Calculations on the (110) surface of SrSnS2 (space group P21/m) (8.8 Å film) with HISS yield a calculated smallest valence-to-conduction band gap at the same k-point of 1.575 eV. Calculations on monoclinic Ba$_7$Sb$_4$O (space group C2/m) with r²SCAN yield a calculated smallest valence-to-conduction band gap at the same k-point of 1.465 eV. Calculations on the (110) surface of TiGeO4 (space group C2/m) (7.0 Å film) with HSE yield a calculated smallest valence-to-conduction band gap at the same k-point of 4.636 eV. In the lab, ZrNCl (R-3m) shows a smallest direct gap of 3.4 eV (at an unstated temperature, by optical absorption). Calculations on alpha-ZrNCl with GW (G₀W₀@r²SCAN) yield a calculated smallest valence-to-conduction band gap at the same k-point of 2.942 eV. With HSE, we obtain for a (11-20) film of SrHgO2 (about 12 Å thick) a calculated smallest valence-to-conduction band gap at the same k-point of 3.844 eV. Calculations on Mg5CdS6 (space group C2/m) with HSE yield a calculated smallest valence-to-conduction band gap at the same k-point of 3.083 eV. With sX-LDA, we obtain for Ga3AlP3Sb (space group R3m) a calculated smallest valence-to-conduction band gap at the same k-point of 0.153 eV. Calculations on rhombohedral Al$_3$InN$_4$ (space group R3m) with HSEsol+SOC yield a calculated smallest valence-to-conduction band gap at the same k-point of 2.488 eV. With HSE12s, we obtain for hexagonal BiBaK (space group P6$_3$/mmc) a calculated smallest valence-to-conduction band gap at the same k-point of 0.307 eV. Calculations on monoclinic BiPd$_2$Ca$_2$(100) surface (space group C2/c) (slab thickness = 9.7 Å) with HSE yield a calculated smallest valence-to-conduction band gap at the same k-point of 0.721 eV. With HISS, we obtain for monoclinic PbK$_2$SSe(010) surface (space group P2$_1$/m) (slab thickness = 8.6 Å) a calculated smallest valence-to-conduction band gap at the same k-point of 2.868 eV. Calculations on monoclinic CdMgSe$_2$(010) surface (space group Cm) (slab thickness = 10.6 Å) with HISS+SOC yield a calculated smallest valence-to-conduction band gap at the same k-point of 3.135 eV. With r²SCAN+D4, we obtain for tetragonal CaSr$_4$Te$_5$ (space group I4/mmm) a calculated smallest valence-to-conduction band gap at the same k-point of 2.167 eV. Calculations on triclinic CsS$_3$ (space group P$\bar{1}$) with rSCAN yield a calculated smallest valence-to-conduction band gap at the same k-point of 2.157 eV. With r²SCAN, we obtain for orthorhombic LiCsI$_2$ (space group Immm) a calculated smallest valence-to-conduction band gap at the same k-point of 4.394 eV. With GGA-PBEsol, we obtain for rhombohedral Hg$_3$Cd$_2$S$_2$Te$_3$(11$\bar{2}$0) surface (space group R3m) (slab thickness = 6.6 Å) a calculated smallest valence-to-conduction band gap at the same k-point of 1.000 eV.